K2Be3Mn2F12 (P213): calculated and measured properties

Volume
- calculated, r²SCAN+U: 13.64 Å³/atom
- measured: 13.46 Å³/atom (293 K, diffraction)